With rev-vdW-DF2, we obtain for GaSCl (R3m) a computed energy gap of 2.41 eV. Calculations on VPSe (Immm) with HSE06 yield a computed energy gap of 0.00 eV. With HSE06, we obtain for Cu2ZnHfS4 (I-4) a computed energy gap of 2.44 eV. Calculations on Ga₇P₄Sb₃ (R3m) ((112̄0) biaxial strain, ε = +0.75%) with r2SCAN yield a computed energy gap of 0.00 eV. With HSE06+D3, we obtain for Kr (Fm3̄m) (at 8 GPa) a computed energy gap of 9.31 eV. In the lab, Kr (solid, Fm-3m) at ambient pressure shows a band gap of 11.7 eV (from Wannier series limit, n=2 and 3 lines, optical exciton series). With HSE06, we obtain for beta-MgMoO₄ (-2.25% biaxial strain in (001), no Poisson relaxation) a computed energy gap of 5.29 eV. As measured, MgMoO4 (C2/m) has an optical gap of 4.97 eV (the energy at which the edge's Urbach tails converge, from 100 to 500 K, by optical absorption, on a single crystal). With HSE06, we obtain for MnFe₃ (Pmma) (+4.5% uniaxial strain parallel to [100]) a computed energy gap of 0.00 eV. With PBEsol+D3, we obtain for TeO₂H₂ (P4/mmm) (lattice fixed to that of TeO₂F₂) a computed energy gap of 1.21 eV.